Crystal & Symmetry & System & experiment & Functional & Result \\
\hline
Hf3Co4Pb4 & No. 71 & - & - & DFT-PBE & unit-cell parameter a 4.075 Å; lattice parameter b 7.173 Å; c 14.23 Å \\
GaBP2 & P3m1 & +1.6% biaxial strain in the (0001) plane & - & DFT-PBEsol & unit-cell parameter a 3.544 Å; c 5.883 Å; ρ_calc 3.697 g/cc; average nearest-neighbor distance ⟨dNN⟩ 2.087 Å; shortest P nearest-neighbour distance 1.977 Å; largest P–ligand distance in the first coordination shell 2.337 Å \\
Sc2GaAlN4 & Imm2 & +1% uniaxial strain along [010] & - & DFT-PBEsol & unit-cell parameter a 4.352 Å; lattice parameter b 4.414 Å; c 17.05 Å; ρ_calc 4.921 g/cc; average nearest-neighbor distance ⟨dNN⟩ 2.077 Å; shortest Sc nearest-neighbour distance 2.087 Å \\
NaZn3B & No. 191 & pressure: 6 GPa & - & DFT-PBE & unit-cell parameter a 5.389 Å; c 5.653 Å; ρ_calc 5.370 g/cc; average nearest-neighbor distance ⟨dNN⟩ 2.324 Å; mean distance between the Na site and its first-shell neighbors 3.031 Å \\
TiSi2C3 & No. 156 & uniaxially strained by +1% along [0001] & - & DFT-PBE & unit-cell parameter a 3.160 Å; c 15.89 Å; ρ_calc 3.385 g/cc; average nearest-neighbor distance ⟨dNN⟩ 1.932 Å; shortest C nearest-neighbour distance 1.882 Å; largest C–ligand distance in the first coordination shell 2.110 Å \\
Rb2KGdCl6 & No. 225 & - & - & PBE+U & unit-cell parameter a 11.33 Å \\
ScGa2AlN4 & Pm & -2% uniaxial strain along [010] & - & DFT-PBE & unit-cell parameter a 5.276 Å; lattice parameter b 3.203 Å; c 5.709 Å; ρ_calc 4.603 g/cc; average nearest-neighbor distance ⟨dNN⟩ 1.944 Å; shortest Al nearest-neighbour distance 1.889 Å \\
ordered Hf0.25Zr0.75O2 & No. 38 & (001) biaxial strain, ε = -3% & - & DFT-PBE & unit-cell parameter a 3.500 Å; lattice parameter b 7.000 Å; c 10.68 Å; ρ_calc 7.365 g/cc; average nearest-neighbor distance ⟨dNN⟩ 2.042 Å; shortest Zr nearest-neighbour distance 2.040 Å \\
TiSiC2 & P3m1 & - & - & DFT-PBEsol & unit-cell parameter a 3.187 Å; c 15.85 Å; ρ_calc 3.572 g/cc; average nearest-neighbor distance ⟨dNN⟩ 1.937 Å; shortest Ti nearest-neighbour distance 1.982 Å; largest Ti–ligand distance in the first coordination shell 2.070 Å \\
Na2NiCl4 & No. 141 & - & - & DFT-PBEsol & unit-cell parameter a 7.771 Å; c 10.46 Å; ρ_calc 2.592 g/cc; average nearest-neighbor distance ⟨dNN⟩ 2.386 Å; shortest Ni nearest-neighbour distance 2.232 Å; largest Ni–ligand distance in the first coordination shell 2.232 Å \\
In2GaN3 & No. 8 & uniaxially strained by +2.4% along [001] & - & DFT-PBE & unit-cell parameter a 12.67 Å; lattice parameter b 3.427 Å; c 8.402 Å; ρ_calc 6.441 g/cc; average nearest-neighbor distance ⟨dNN⟩ 2.064 Å; shortest Ga nearest-neighbour distance 1.972 Å \\
CoNiSi4 & C2/m & +2% biaxial strain in the (001) plane & - & DFT (LDA) & unit-cell parameter a 12.70 Å; lattice parameter b 3.825 Å; c 6.403 Å; ρ_calc 5.009 g/cc; average nearest-neighbor distance ⟨dNN⟩ 2.294 Å; shortest Co nearest-neighbour distance 2.273 Å \\
wurtzite AlN & - & pressure: 2.5 GPa & AlN (P63mc) at ambient pressure: density = 3.3 g/cm³ (ceramic, AlN > 97%); AlN (wurtzite, P63mc) at ambient pressure: a = 3.112 Å & DFT-PBEsol & unit-cell parameter a 3.103 Å; c 4.966 Å; ρ_calc 3.287 g/cc; average nearest-neighbor distance ⟨dNN⟩ 1.885 Å; shortest N nearest-neighbour distance 1.885 Å; largest N–ligand distance in the first coordination shell 1.897 Å \\
NbO & No. 221 & - & a = 4.21 Å (X-ray diffraction), density = 7.3 g/cm³ (cubic, theoretical density) & DFT-PBEsol & unit-cell parameter a 4.191 Å; ρ_calc 7.369 g/cc; average nearest-neighbor distance ⟨dNN⟩ 2.096 Å; shortest Nb nearest-neighbour distance 2.096 Å; largest Nb–ligand distance in the first coordination shell 2.096 Å \\
NiCO3 & No. 167 & AFM, alternating (0001) planes & NiCO3 (R-3c): density = 4.39 g/cm³ (298 K); NiCO3 (calcite type, R-3c): a = 4.598, c = 14.723 Å (299 K, X-ray diffraction) & DFT-r2SCAN & unit-cell parameter a 4.597 Å; c 14.62 Å; ρ_calc 4.421 g/cc; average nearest-neighbor distance ⟨dNN⟩ 1.445 Å \\
MgZnSnO4 & No. 74 & pressure: 1.5 GPa & - & DFT-PBEsol & unit-cell parameter a 6.031 Å; lattice parameter b 6.223 Å; c 8.670 Å; ρ_calc 5.561 g/cc; average nearest-neighbor distance ⟨dNN⟩ 2.016 Å; shortest Zn nearest-neighbour distance 2.099 Å \\
Mg6ZnS7 & No. 166 & uniaxially strained by -0.75% along [0001] & - & DFT-PBE & unit-cell parameter a 3.689 Å; c 62.60 Å; ρ_calc 2.941 g/cc; average nearest-neighbor distance ⟨dNN⟩ 2.596 Å; shortest Mg nearest-neighbour distance 2.603 Å; largest Mg–ligand distance in the first coordination shell 2.612 Å \\
trigonal Te & P3121 & -1.5% biaxial strain in the (11-20) plane & unstrained Te (A8, P3121): a = 4.45 Å (293 K); unstrained Te (hexagonal-rhombohedral, metallic, P3121): density = 6.24 g/cm³ & PBE+D3(BJ) & unit-cell parameter a 4.271 Å; c 5.871 Å; ρ_calc 6.760 g/cc; average nearest-neighbor distance ⟨dNN⟩ 2.927 Å; shortest Te nearest-neighbour distance 2.927 Å; largest Te–ligand distance in the first coordination shell 2.929 Å \\
VPt2Si3 & No. 26 & (001) biaxial strain, ε = +3% & - & DFT-r2SCAN & unit-cell parameter a 3.579 Å; lattice parameter b 9.369 Å; c 5.331 Å; ρ_calc 9.761 g/cc; average nearest-neighbor distance ⟨dNN⟩ 2.451 Å; shortest Si nearest-neighbour distance 2.390 Å \\
ordered Hf0.5Zr0.5O2 & No. 115 & (001) biaxial strain, ε = -1.2% & - & DFT-PBEsol & unit-cell parameter a 3.526 Å; c 5.182 Å; ρ_calc 8.599 g/cc; average nearest-neighbor distance ⟨dNN⟩ 2.055 Å; shortest O nearest-neighbour distance 2.050 Å; largest O–ligand distance in the first coordination shell 2.061 Å \\
antiperovskite Sc3InB & - & pressure: 6 GPa & Sc3InB (Pm-3m) at ambient pressure: a = 4.56 Å (diffraction) & DFT-r2SCAN & unit-cell parameter a 4.588 Å; ρ_calc 4.480 g/cc; average nearest-neighbor distance ⟨dNN⟩ 2.484 Å \\
2H-LiNbS2 & P63/mmc & - & a = 3.331, c = 12.9 Å & DFT-PBEsol & unit-cell parameter a 3.330 Å; c 12.85 Å; ρ_calc 4.413 g/cc; average nearest-neighbor distance ⟨dNN⟩ 2.491 Å; shortest S nearest-neighbour distance 2.477 Å; largest S–ligand distance in the first coordination shell 2.534 Å \\
Mo4Ag & Fmmm & +3% uniaxial strain along [010] & - & DFT-PBE & unit-cell parameter a 3.145 Å; lattice parameter b 4.557 Å; c 22.84 Å; ρ_calc 9.974 g/cc; average nearest-neighbor distance ⟨dNN⟩ 2.695 Å; shortest Mo nearest-neighbour distance 2.677 Å \\
K2TeOF4 & No. 63 & pressure: 4.5 GPa & K2TeOF4 (Cmcm): a = 6.3, b = 13.989, c = 6.517 Å (diffraction, on the paper's own axes) & DFT-r2SCAN & unit-cell parameter a 6.082 Å; lattice parameter b 12.49 Å; c 6.426 Å; ρ_calc 4.052 g/cc; average nearest-neighbor distance ⟨dNN⟩ 2.139 Å; shortest Te nearest-neighbour distance 1.787 Å \\
ReSTe & No. 160 & pressure: 6 GPa & - & PBE+D3(BJ) & unit-cell parameter a 3.171 Å; c 18.82 Å; ρ_calc 10.52 g/cc; average nearest-neighbor distance ⟨dNN⟩ 2.479 Å; shortest S nearest-neighbour distance 2.337 Å; largest S–ligand distance in the first coordination shell 2.337 Å \\
LaYTi2O6 & P4/mmm & - & - & DFT-PBEsol & unit-cell parameter a 5.484 Å; c 3.867 Å; ρ_calc 5.991 g/cc; average nearest-neighbor distance ⟨dNN⟩ 2.095 Å; shortest O nearest-neighbour distance 1.933 Å; largest O–ligand distance in the first coordination shell 1.939 Å \\
SnTiO2Se & No. 25 & pressure: 5 GPa & - & DFT-PBEsol & unit-cell parameter a 3.854 Å; lattice parameter b 4.929 Å; c 4.036 Å; ρ_calc 6.010 g/cc; average nearest-neighbor distance ⟨dNN⟩ 2.156 Å \\
In2B3N3Sb2 & No. 8 & pressure: 5 GPa & - & DFT-PBE & unit-cell parameter a 10.52 Å; lattice parameter b 3.508 Å; c 8.740 Å; ρ_calc 5.668 g/cc; average nearest-neighbor distance ⟨dNN⟩ 1.740 Å; mean distance between the Sb site and its first-shell neighbors 2.385 Å \\
BaAg2TiSe4 & I222 & -1% biaxial strain in the (001) plane & - & DFT-PBEsol & unit-cell parameter a 6.548 Å; lattice parameter b 7.413 Å; c 8.478 Å; ρ_calc 5.785 g/cc; average nearest-neighbor distance ⟨dNN⟩ 2.547 Å; shortest Se nearest-neighbour distance 2.397 Å \\
SiO2 & No. 5 & (001) biaxial strain, ε = +1% & unstrained SiO2 (amorphous, fused quartz glass): density = 2.2 g/cm³ (293 K) & DFT-PBE & unit-cell parameter a 7.740 Å; lattice parameter b 12.18 Å; c 4.944 Å; ρ_calc 1.877 g/cc; average nearest-neighbor distance ⟨dNN⟩ 1.630 Å; shortest O nearest-neighbour distance 1.620 Å \\
CdMnSe2 & No. 166 & - & - & DFT-PBE & unit-cell parameter a 3.941 Å; c 19.47 Å; ρ_calc 6.188 g/cc; average nearest-neighbor distance ⟨dNN⟩ 2.761 Å; shortest Se nearest-neighbour distance 2.725 Å; largest Se–ligand distance in the first coordination shell 2.868 Å \\
WSSe & No. 164 & (0001) biaxial strain, ε = +1.5% & - & PBE+D3(BJ) & unit-cell parameter a 3.264 Å; c 12.40 Å; ρ_calc 8.555 g/cc; average nearest-neighbor distance ⟨dNN⟩ 2.462 Å; shortest W nearest-neighbour distance 2.423 Å; largest W–ligand distance in the first coordination shell 2.540 Å \\